{"formula": "NaSbTe2", "sg": "R-3m", "xc": "r2SCAN+D3", "density [g/cm³]": 5.39, "energy above competing phases [meV/atom]": -28, "measured": "NaSbTe2 (cubic, Fm-3m): density 5.24 g/cm³ (X-ray density, metastable, quenched)"}
{"formula": "Co1 Cs2 Fe1 O6", "sg": "Pm", "xc": "r2SCAN+U", "net magnetic moment [μB/atom]": 0.00}
{"formula": "hydrophilite (CaCl2)", "xc": "r2SCAN+rVV10", "volume [Å³/atom]": 27.4, "measured": "volume 28.09 Å³/atom (diffraction)"}
{"formula": "Na1 Sb1 Sr1", "sg": "F-43m", "xc": "r2SCAN", "volume [Å³/atom]": 37.0}
{"formula": "O6 Pb2 Re1 Ti1", "sg": "P-1", "xc": "HSE06", "volume [Å³/atom]": 12.4}
{"formula": "TiCuAl", "sg": "Cmcm", "xc": "PBE", "shear modulus [GPa]": 80.4, "Young's modulus [GPa]": 198}
{"formula": "Li4 S1 Se3", "sg": "Pmn21", "xc": "r2SCAN", "volume [Å³/atom]": 22.1}
{"formula": "As12 La1 Rh4", "sg": "Im-3", "xc": "r2SCAN", "volume [Å³/atom]": 18.8}